Calculated properties

formula	space group	system	theory	remark	result	measured
rhombohedral germanium selenide	-	-	PET-MAD-S 1.6 (machine-learned potential)	doubtful: it relaxed to a cell whose proportions differ from the given one's by over 8%	atomic volume 23.6 Å^3/atom	GeSe (Pnma): volume 22.91 Å³/atom (diffraction)
rhombohedral barium titanate	-	at 15 GPa	GGA-PBE	-	lowest zone-center optical phonon frequency (negative if imaginary) 60.53 cm-1; relative permittivity ε_r (electronic contribution, averaged over directions) 6.574; mean long-wavelength refractive index 2.564; signed birefringence (n_ε − n_ω) -0.010	BaTiO3 (P4mm) at ambient pressure: electronic permittivity 5.8 (from n squared), size of the birefringence 0.097 (single crystal, at 450 nm); BaTiO3 (perovskite) at ambient pressure: refractive index 2.4 (optical)
Co2Ni2GeSi3	Pm	+1% uniaxial strain along [001]	GGA-PBEsol	-	atomic volume 11.9 Å^3/atom	-
MnCoF4	Cmmm	-0.8% uniaxial strain along [100]	GGA-PBEsol	-	atomic volume 12.0 Å^3/atom	-
Mo	Im-3m	-	GGA-PBEsol	-	lattice parameter a 3.132 angstrom; mass density 10.38 g/cm³; mean NN distance 2.712 angstrom; shortest Mo–neighbor distance in the first coordination shell 2.712 angstrom; maximum distance from Mo to its first-shell neighbors 2.712 angstrom	a = 3.15 Å (bcc, 298 K), density 10.22 g/cm³ (at STP)
Ru3Ir5	Amm2	+2.4% biaxial strain in the (001) plane	r²SCAN	doubtful: the k-mesh, or the interpolation on it, may be too coarse	DOS within ~0.2 eV of E_F 1.015 states/eV per atom	-
MoVP2I2	P-6m2	at 1 GPa	DFT-LDA	doubtful	atomic volume 20.7 Å^3/atom	-
antimony trisulfide (Sb2S3)	C2/m	+3% biaxial strain in the (001) plane	r2SCAN+D3(BJ)	-	lowest zone-center optical phonon frequency (negative if imaginary) 24.70 cm-1	-
Sn2AsF	Pmn21	-	r²SCAN	doubtful: it includes the strain energy of another functional's geometry	enthalpy of formation -0.80 eV per atom	-
Ni2AuAg	Pmm2	-	MACE-MPA-0 (machine-learned potential)	-	lowest zone-center optical phonon frequency (negative if imaginary) 77.12 cm-1	-
2H-CuGaO2	P63/mmc	-1.5% biaxial strain in the (0001) plane, other dimensions held	PET-OMAD-S (machine-learned potential)	without LO-TO splitting	ω_max(Γ) 766 cm-1	unstrained CuGaO2 (rhombohedral delafossite, R-3m): highest zone-centre phonon 729 cm⁻¹ (Raman spectroscopy)
ZrSeS	P-3m1	-	r2SCAN+D3(BJ)	-	atomic volume 24.0 Å^3/atom	-
ZnGe2HfO5	P3m1	-	rVV10	-	enthalpy of formation -1.86 eV per atom	-
MoZr2VN4	P4mm	-	GGA-PBE	-	atomic volume 11.0 Å^3/atom	-
zinc-blende mercury sulfide	-	-	r²SCAN	-	modulus of rigidity (Hill average) 14.48 GPa; aggregate Young's modulus Y (VRH) 40.12 GPa; C11 68.46 GPa; C12 53.51 GPa; C44 22.49 GPa; isotropic Poisson ratio (VRH) 0.386	C11 81.3 GPa (β, 300 K), C12 62.2 GPa (β, 300 K), C44 26.4 GPa (cubic)
Sn2Pb2SSe3	Pm	-	rev-vdW-DF2	-	atomic volume 27.6 Å^3/atom	-